Within PET-OMAD-S (machine-learned potential), wurtzite indium antimonide (remark: without LO-TO splitting) is found to have an ω_max(Γ) of 174 1/cm. Experiment gives InSb (zinc blende, F-43m) a highest zone-centre phonon of 180 cm⁻¹ (Raman spectroscopy).
orthorhombic SrYAgSe₃ in Cmcm was studied in r2SCAN+rVV10, where its calculated energy band gap equals 1.72 eV.
Within optB86b-vdW, tetragonal AgCuIn in I4mm is found to have an average volume per atom of 17.0 Å³/atom.
Within HSE06, NiAs-type IrSb (+3.6% uniaxial strain along [1-100]) is found to have a N(E) within ~0.2 eV of EF of 0.357 states/eV per atom, a mean magnitude of the group velocity on the Fermi surface of 9.759 10⁵ m/s, an E_strained − E_unstrained of 13.85 meV/atom and an applied uniaxial stress (σ > 0 for tension) of 5.668 GPa.
Within r2SCAN, tetragonal magnesium selenide in P4₂/mnm (-0.8% biaxial strain in the (100) plane) is found to have a minimum optical phonon frequency ω_min at the Γ point (imaginary modes negative) of 27.93 1/cm, an average ε∞ of 4.072 and a long-wavelength refractive index n∞ averaged over polarisation directions of 2.018. As measured, unstrained MgSe (rock salt, Fm-3m) has a refractive index of 2.44 (at 589 nm). As measured, unstrained MgSe (rock-salt, Fm-3m) has an electronic permittivity of 5.95.
Within PBEsol, tetragonal HfRu₂P₂ in I4/mmm is found to have an average volume per atom of 14.3 Å³/atom.
orthorhombic CuZn₂Ge in Pmm2 was studied in PET-OMAD-S (machine-learned potential) (remark: doubtful: it relaxed to a cell whose proportions differ from the given one's by over 8%), where its minimum optical phonon frequency ω_min at the Γ point (imaginary modes negative) equals 55.89 1/cm.
tetragonal NbWRu₆Si₄ in I4/mmm (at 6 GPa) was studied in PET-OMat-S (machine-learned potential), where its minimum optical phonon frequency ω_min at the Γ point (imaginary modes negative) equals 71.76 1/cm.